When CuBe₂GaS₄ (I-42m) is calculated with r2SCAN, the B0 is 92 GPa.

We ran r2SCAN on WAl (P4/nmm) and found that its B0 is 189 GPa.

When Ba₂Zn₃As₂O₂ (I4/mmm) is calculated with r2SCAN, the B0 is 70 GPa.

When TaN (P-6m2) is measured, the bulk modulus is 369 GPa (powder, synchrotron XRD in a diamond anvil cell to 41 GPa). When δ-TaN (Fm-3m) is calculated with r2SCAN, the B0 is 354 GPa.

When NiAlGe (F-43m) is calculated with r2SCAN, the B0 is 137 GPa.

We ran r2SCAN on epsilon-Au₃In and found that its B0 is 127 GPa.

When TaNbAl₆ (P4/mmm) is calculated with r2SCAN, the B0 is 140 GPa.

We ran r2SCAN on AlTiN2 (P4/mmm) and found that its B0 is 279 GPa.

When In₃AlN₄ (Cm) is calculated with r2SCAN, the B0 is 154 GPa.

We ran r2SCAN on Ni₃FeSe₄ (P-3m1) and found that its B0 is 93 GPa.

We ran r2SCAN on Cd₅SeS₄ (I-4) and found that its B0 is 59 GPa.

We ran r2SCAN on Cu₃ScSe₃ (R-3) and found that its B0 is 71 GPa.

We ran r2SCAN on blue gold (AuIn₂) and found that its B0 is 68 GPa.

We ran r2SCAN on ZrRhGa (P-62m) and found that its B0 is 163 GPa.

We ran r2SCAN on La3AlGe (Pmc21) and found that its B0 is 48 GPa.

When ZnBe₂Se₃ (Cc) is calculated with r2SCAN, the B0 is 74 GPa.

We ran r2SCAN on Cu2GaAlS4 (I-4) and found that its B0 is 87 GPa.

When BaAlGe (P-6m2) is calculated with r2SCAN, the B0 is 48 GPa.

We ran r2SCAN on CoZn3 (I4/mmm) and found that its B0 is 131 GPa.

We ran PBEsol on Sc₆Fe₂Pb (Immm) and found that its B0 is 77 GPa.

We ran r2SCAN on Y2Zn5Si (Cmcm) and found that its B0 is 90 GPa.

When Zr₂MoIn (P4/mmm) is calculated with r2SCAN, the B0 is 123 GPa.

We ran r2SCAN on NaPd4Zn8 (I4/mmm) and found that its B0 is 97 GPa.

When Hf₆Zn₆N (Fd-3m) is calculated with r2SCAN, the B0 is 124 GPa.